| Crystal | Symmetry | Case | expt. | Theory | Result |
|---|---|---|---|---|---|
| wurtzite GeSi | P63mc | - | - | r²SCAN | density 3.929 g/cm³; mean distance to the nearest neighbour 2.396 Å; lattice constant a 3.904 Å; lattice constant c 6.451 Å; shortest distance from Si to another atom 2.396 Å |
| orthorhombic MoS8Ta2V | Pmm2 | - | - | r2SCAN+D3(BJ) | density 5.705 g/cm³; mean distance to the nearest neighbour 2.413 Å; lattice constant a 3.249 Å; lattice constant b 12.15 Å; lattice constant c 5.641 Å; mean distance from the V site to its 6 nearest neighbours 2.368 Å |
| hexagonal Se2TaTe2Zr | P-6m2 | - | - | rev-vdW-DF2 | density 7.410 g/cm³; mean distance to the nearest neighbour 2.765 Å; lattice constant a 3.593 Å; lattice constant c 13.74 Å; mean distance from the Zr site to its 6 nearest neighbours 2.889 Å |
| monoclinic GeIr4Si3 | Pm | - | - | PBE | density 12.95 g/cm³; mean distance to the nearest neighbour 2.435 Å; lattice constant a 5.574 Å; lattice constant b 3.388 Å; lattice constant c 6.284 Å; β of the conventional cell 90.04 ° |
| cubic AlCsO2 | Fd-3m | -1% equibiaxial strain in (001) | - | PBEsol | density 4.794 g/cm³; mean distance to the nearest neighbour 2.151 Å; shortest distance from Al to its first shell of neighbours 1.754 Å; longest distance from Al to its first shell of neighbours 1.754 Å; strain normal to the (001) plane 1.322 % |
| orthorhombic CoNiOsSi6 | Imm2 | - | - | LDA | density 6.583 g/cm³; mean distance to the nearest neighbour 2.312 Å; lattice constant a 3.793 Å; lattice constant b 5.516 Å; lattice constant c 11.49 Å; mean distance from the Os site to its 8 nearest neighbours 2.434 Å |
| monoclinic Co3Mn | C2/m | - | - | PBE | density 8.794 g/cm³; mean distance to the nearest neighbour 2.465 Å; lattice constant a 8.270 Å; lattice constant b 2.497 Å; lattice constant c 4.304 Å; β of the conventional cell 100.1 ° |
| low-cristobalite AlPO4 | C2221 | - | density 2.28 g/cm³ (orthorhombic (pseudotetragonal), calculated from X-ray cell), a = 7.084, b = 7.082, c = 6.999 Å (powder, on the paper's own axes) | r²SCAN | density 2.292 g/cm³; mean distance to the nearest neighbour 1.559 Å; lattice constant a 7.102 Å; lattice constant b 7.112 Å; lattice constant c 6.998 Å; shortest distance from Al to another atom 1.736 Å |
| cubic GaO2Rb | Fd-3m | +1% equibiaxial strain in (001) | - | PBEsol | density 4.243 g/cm³; mean distance to the nearest neighbour 2.215 Å; shortest distance from Rb to its first shell of neighbours 3.425 Å; longest distance from Rb to its first shell of neighbours 3.624 Å |
| rhombohedral Sc4Te3 | R-3m | - | - | PBEsol | density 5.336 g/cm³; mean distance to the nearest neighbour 2.877 Å; lattice constant a 3.934 Å; lattice constant c 39.19 Å |
| Rb4Ca3CdCl12 | Im-3m | +0.75% uniaxial strain along [001] | - | LDA | density 2.958 g/cm³; mean distance to the nearest neighbour 2.797 Å; shortest distance from Cd to its first shell of neighbours 2.553 Å; longest distance from Cd to its first shell of neighbours 2.578 Å; mean transverse strain -0.117 % |
| hexagonal Mo3Te8W | P-6m2 | - | - | rev-vdW-DF2 | density 8.130 g/cm³; mean distance to the nearest neighbour 2.733 Å; lattice constant a 3.535 Å; lattice constant c 28.17 Å; mean distance from the Te site to its 3 nearest neighbours 2.733 Å |